First-principles data

Compound & Symmetry & Case & Functional & Remark & Result & measured \\
\hline
trigonal Nb$_2$TaC$_3$ & P$\bar{3}$m1, no. 164 & at the lattice parameters of TaNb$_2$N$_3$ & DFT (PBE) & - & density of states within about 0.2 eV of the Fermi level 0.328 states/eV per atom & - \\
trigonal ordered In$_{0.5}$Ga$_{0.5}$P & P3m1, no. 156 & external pressure of 6 GPa & GW (G0W0 from PBE) & - & calculated band gap 1.58 eV & In0.5Ga0.5P (alloy, F-43m) at ambient pressure: band gap = 1.9 eV (295 K) \\
hexagonal Pb$_3$BPO$_3$ & P6$_3$/mmc, no. 194 & - & SevenNet-0 (machine-learned potential) & - & bulk modulus 59 GPa & - \\
trigonal As$_2$O$_3$ (arsenic trioxide) & P$\bar{3}$m1, no. 164 & - & PBE+D3(BJ) & - & calculated smallest direct gap 1.675 eV & As2O3 (monoclinic, P21/c): band gap = 4.0 eV \\
tetragonal ordered Sn$_{0.5}$Ge$_{0.5}$S$_2$ & P$\bar{4}$2$_1$m, no. 113 & - & MACE-MPA-0+D3(BJ) (machine-learned potential) & - & lowest optical phonon at the zone centre (negative if imaginary) -80.30 cm⁻¹ & - \\
CdMgSSe & R3m & - & HSE06 hybrid DFT & - & calculated smallest direct gap 2.378 eV & - \\
monoclinic Al$_2$In$_2$S$_5$O & C2, no. 5 & +2% uniaxial strain parallel to [100] & HSE06@PBE & - & calculated band gap 1.65 eV & - \\
monoclinic ordered YTa$_{0.5}$Nb$_{0.5}$O$_4$ & P2, no. 3 & external pressure of 4 GPa & r2SCAN meta-GGA & - & hole mass (harmonic mean over directions) 1.805 m_e & - \\
trigonal ordered Hg$_{0.5}$Zn$_{0.5}$Te & P3m1, no. 156 & - & PET-OMat-S (machine-learned potential) & without LO-TO splitting & highest zone-center phonon frequency 161 cm-1 & - \\
trigonal ordered Cd$_{0.5}$Zn$_{0.5}$S$_{0.75}$Se$_{0.25}$ & P3m1, no. 156 & +2.4% uniaxial strain parallel to [1$\bar{1}$00] & Stillinger-Weber (force field) & - & energy relative to the unstrained cell 3.927 meV/atom; uniaxial stress, positive in tension 2.352 GPa & - \\
monoclinic ordered CuIn$_{0.5}$Al$_{0.5}$O$_2$ & P2/m, no. 10 & - & GW (G0W0 from PBE) & - & calculated band gap 2.27 eV & - \\
chalcopyrite AgInS2 & I-42d & -3% biaxial strain in the (110) plane, other dimensions held & r2SCAN meta-GGA & - & mean electron effective mass 0.14 m_e & - \\
orthorhombic AlGa$_2$As$_3$ & Imm2, no. 44 & +0.8% equibiaxial strain in (001) & PET-OMat-S (machine-learned potential) & - & energy relative to the unstrained cell 0.977 meV/atom; mean in-plane stress, positive in tension 0.814 GPa & - \\
Ba2ZrSnO6 & P4/mmm & -3% uniaxial strain along [001] & DFT (PBEsol) & doubtful & hole mass (harmonic mean over directions) 1.073 m_e & - \\
purple plague (AuAl$_2$) & Fm$\bar{3}$m, no. 225 & - & SevenNet-l3i5 (machine-learned potential) & - & volume 18.6 Å³/atom & volume = 18.00 Å³/atom (diffraction) \\
rhombohedral TiMg$_2$SiO$_6$ & R3, no. 146 & - & DFT (PBE) & - & mean electron effective mass 2.05 m_e & - \\
trigonal Al$_3$P$_2$As & P3m1, no. 156 & - & DFT-LDA & - & calculated smallest direct gap 2.295 eV & - \\
orthorhombic PbGeO$_4$ & Pmn2$_1$, no. 31 & at the lattice parameters of SnGeO$_4$ & WC & - & calculated band gap 0.74 eV & - \\
triclinic ordered InSe$_{0.25}$S$_{0.75}$ & P1, no. 1 & -1.5% equibiaxial strain in (001) & r2SCAN+D3(BJ) & - & lattice constant a 5.955 Å; lattice constant b 5.964 Å; lattice constant c 6.153 Å; density 5.489 g/cm³; mean distance to the nearest neighbour 2.570 Å; shortest distance from Se to its first shell of neighbours 2.660 Å & - \\
cubic Al$_2$CoCu & Fm$\bar{3}$m, no. 225 & - & DFT (PBEsol) & - & density of states within about 0.2 eV of the Fermi level 0.514 states/eV per atom; mean Fermi velocity 5.564 10⁵ m/s & - \\
monoclinic ordered MgSn$_{0.5}$Ge$_{0.5}$N$_2$ & Pc, no. 7 & - & mBJ & - & mean electron effective mass 0.30 m_e & - \\
orthorhombic Li$_3$FeN$_2$ (lithium iron nitride) & Ibam, no. 72 & shear strain of +1.8% between the [001] and [100] directions & DFT (PBE) & - & mean distance to the nearest neighbour 1.990 Å; shortest distance from N to its first shell of neighbours 1.906 Å; longest distance from N to its first shell of neighbours 2.177 Å & - \\
hexagonal ordered Ta$_{0.5}$Nb$_{0.5}$C & P$\bar{6}$m2, no. 187 & -2.4% equibiaxial strain in (0001) & DFT (PBE) & - & density of states within about 0.2 eV of the Fermi level 0.769 states/eV per atom; mean Fermi velocity 3.570 10⁵ m/s; energy relative to the unstrained cell 26.68 meV/atom; mean in-plane stress, positive in tension -15.73 GPa & - \\
orthorhombic Al$_2$Ga$_4$P$_5$As & Pmm2, no. 25 & external pressure of 1 GPa & DFT (PBEsol) & - & longest distance from Ga to its first shell of neighbours 2.415 Å; change in volume -1.162 % & - \\
monoclinic ordered Ga$_{0.5}$Al$_{0.5}$As & Cm, no. 8 & -0.8% uniaxial strain parallel to [100] & GFN1-xTB (tight binding) & - & volume 22.7 Å³/atom & - \\
trigonal Mn$_2$Sb$_2$O$_5$ & P$\bar{3}$m1, no. 164 & - & rev-vdW-DF2 & doubtful: the average over energy may be far from the value at the Fermi level itself, and can even change the other way & density of states within about 0.2 eV of the Fermi level 0.120 states/eV per atom; spin polarisation near the Fermi level 68.00 % & - \\
BiSnSbTe$_4$ & - & nanosheet, under an in-plane biaxial strain of +3% & GLLB-SC & - & mean electron effective mass 0.13 m_e & - \\
MnFe2Pd2Ni7 & Pmm2 & +1.6% uniaxial strain along [010] & TPSS & - & net magnetic moment 1.25 μB/atom & - \\
Mn3AlC & Pm-3m & - & DFT (PBEsol) & - & volume 10.6 Å³/atom & - \\
monoclinic MgBaOSe & Pm, no. 6 & - & r2SCAN meta-GGA & - & calculated smallest direct gap 2.420 eV & - \\
LaPt2GeSi & Pmm2 & +4.5% biaxial strain in the (100) plane & r2SCAN meta-GGA & - & density of states within about 0.2 eV of the Fermi level 0.522 states/eV per atom & - \\
NbCo2Ga & P4/mmm & - & PET-OMat-S (machine-learned potential) & - & lowest optical phonon at the zone centre (negative if imaginary) 142.3 cm⁻¹ & - \\